rhombohedral Mn (No. 166), under an applied pressure of 10 GPa
functional: HSE06
calculated band gap: 0.00 eV
lab value: Mn (P4132) at ambient pressure: band gap = 0 eV (a metal, no gap)

rhombohedral InAl$_{3}$NSb$_{3}$ (No. 160)
functional: HSE06
calculated band gap: 0.00 eV

tetragonal Ti$_{3}$Mo$_{2}$Pt (No. 123)
functional: rev-vdW-DF2
calculated band gap: 0.00 eV

tetragonal GaAl$_{4}$P$_{2}$As$_{3}$ (No. 119), uniaxial [110] strain of +0.75%
functional: HSE06
calculated band gap: 2.12 eV